Benchmark for KMgBO3 (P213)

### Density
| source | value | notes |
|---|---|---|
| HSE | 2.54 g/cm³ | calculated |
| HSEsol | 2.62 g/cm³ | calculated |
| r2SCAN+rVV10 | 2.6 g/cm³ | calculated |
| r2SCANh | 2.58 g/cm³ | calculated |
| r²SCAN | 2.57 g/cm³ | calculated |
| expt. | 2.543 g/cm³ | powder, X-ray density, X-ray diffraction |

### Volume
| source | value | notes |
|---|---|---|
| r²SCAN | 13.18 Å³/atom | calculated |
| HSE | 13.31 Å³/atom | calculated |
| HSEsol | 12.92 Å³/atom | calculated |
| r2SCAN+rVV10 | 12.99 Å³/atom | calculated |
| r2SCANh | 13.1 Å³/atom | calculated |
| expt. | 13.30 Å³/atom | 295 K, diffraction |